DFT results

We ran MACE-MPA-0 (machine-learned potential) on ordered Sr0.5Ca0.5CoO2 [I4/mmm] (biaxially strained by -0.75% in the (110) plane) and found that its total energy per atom referenced to zero strain is 0.638 meV per atom and its half-trace of the in-plane stress tensor (compression negative) is -1.066 GPa.

We ran BLYP on BiKO2 [R-3m] (pressure: 2.5 GPa) and found that its conduction-band effective mass is 0.36 mₑ.

We ran MACE-MPA-0 (machine-learned potential) on GaPTa [P-62m] (+1.5% [0001] uniaxial strain) and found that its cell volume per atom is 15.9 Å³ per atom.

We ran DFT (PBE) on CSi7 [P-43m] and found that its Hill shear modulus is 72.24 GPa, its Hill-averaged Young's modulus is 176.1 GPa, its elastic constant C11 is 178.1 GPa, its elastic constant C12 is 67.36 GPa and its elastic constant C44 is 86.30 GPa.

We ran PET-MAD-S 1.6 (machine-learned potential) on zinc-blende ZnS [F-43m] (applied [001]–[110] shear of +1.5%) and found that its total energy per atom referenced to zero strain is 0.627 meV per atom and its shearing stress (τ) is 0.699 GPa.

When GeO2 (rutile, P42/mnm) is measured, the band gap is 4.68 eV (10 K, optical absorption). When beta-quartz GeO2 [P6222] is calculated with HSE06@PBE, the computed Eg is 4.86 eV.

When CLi [Immm] (-2.25% biaxial (100) strain at constant perpendicular cell length) is calculated with DFT (PBE), the lowest zone-center optical phonon frequency (negative if imaginary) is 282.0 cm^-1, the orientationally averaged electronic relative permittivity εr,∞ is 3.390 and the directionally averaged long-wavelength refractive index is 1.841.

When AlGaNSb [Pmm2] is calculated with DFT (PBEsol) (remark: without LO-TO splitting), the highest optical phonon frequency at Γ is 714 cm^-1.

When HfZrCN [P-6m2] (-3% biaxial strain in the (0001) plane) is calculated with DFT (PBE), the length of lattice vector a is 3.126 Å, the lattice constant c is 11.18 Å, the crystallographic density Dx is 10.38 g/cm^3, the ⟨dNN⟩ is 2.256 Å, the smallest first-neighbour distance of carbon is 2.235 Å and the largest C–ligand distance in the first coordination shell is 2.310 Å.

As measured, BN (R3m) has a bulk modulus of 33.4 GPa (rhombohedral, energy-dispersive XRD). When r-boron nitride [R3m] is calculated with rev-vdW-DF2, the compression modulus is 140 GPa.

When ordered Sn0.5Ge0.5Se0.5Te0.5 [Pmm2] (biaxially strained by -0.75% in the (001) plane) is calculated with DFT (PBE), the cell volume per atom is 29.1 Å³ per atom.

When Cr3Pt5Ta4 [Amm2] is calculated with DFT (PBE), the maximum local spin moment is 1.480 μ_B.

When OSeTlY [Pmm2] (biaxially strained by +0.8% in the (010) plane) is calculated with PET-MAD-S 1.6 (machine-learned potential) (remark: doubtful: it relaxed to a cell whose proportions differ from the given one's by over 8%), the cell volume per atom is 28.8 Å³ per atom.

When rock-salt rubidium bromide [Fm-3m] (-2% [001] uniaxial strain) is calculated with PET-OMAD-S (machine-learned potential), the total energy per atom referenced to zero strain is 1.670 meV per atom and the uniaxial tensile stress (negative in compression) is -0.715 GPa.

We ran HSE03 on Cs2PbGeBr6 [P4/mmm] and found that its computed Eg^dir is 1.547 eV.

We ran MACE-MPA-0 (machine-learned potential) on Al3AuHf2 [R-3m] (+2.4% biaxial (11-20) strain at constant perpendicular cell length) and found that its total energy per atom referenced to zero strain is 21.56 meV per atom and its half-trace of the in-plane stress tensor (compression negative) is 7.606 GPa.